## Y2ZnAl3 (P3m1)
r2SCAN results
ρλ along the c-axis: 29.60 10⁻¹⁶ Ω m²

## TaB3 (No. 12), on the lattice of VB3
r2SCAN results
density of states N(E) averaged over approximately E_F ± 0.2 eV: 0.085 states/eV per atom

## CaCd7O8 (No. 156)
HSE06 results
calculated lowest direct bandgap: 1.599 eV

## MgZn2F6 (No. 162), at 12 GPa
r2SCAN results
volume per atom: 10.1 A^3/atom

## Hg2Zn3S2Te3 (No. 44), +1% uniaxial strain along [100]
r2SCAN results
unit-cell edge length a: 4.269 Å
cell parameter along the b axis: 4.265 Å
c: 30.03 Å
ρ_calc: 6.343 g/cm^3
average nearest-neighbor distance: 2.561 Å
distance from tellurium to the closest atom in its first coordination shell: 2.624 Å

## RhSn2 (I4/mcm)
HISS results
remark: without LO-TO splitting
top zone-centre optical mode: 245 cm-1

## Ag2HfBr2Cl4 (No. 12)
r2SCAN+rVV10 results
remark: doubtful
electron effective mass m*: 0.98 m₀

## ordered Mg0.75Cd0.25Te (No. 115)
PBE0-1/3 results
calculated lowest direct bandgap: 3.915 eV
measured: Mg0.75Cd0.25Te (alloy, F-43m): band gap 2.8 eV (film)

## Al3NP2 (No. 186), at 2.5 GPa
PET-OMAD-S (machine-learned potential) results
volume per atom: 16.4 A^3/atom

## Sr2PtZn (No. 160)
r2SCAN+rVV10+SOC results
volume per atom: 32.5 A^3/atom

## W4S3Se5 (P3m1)
r2SCAN+D3(BJ) results
volume per atom: 19.5 A^3/atom

## TiV2Sn (Ama2)
PBEsol results
lowest optical-branch frequency at the BZ center (negative for an imaginary mode): 71.79 cm-1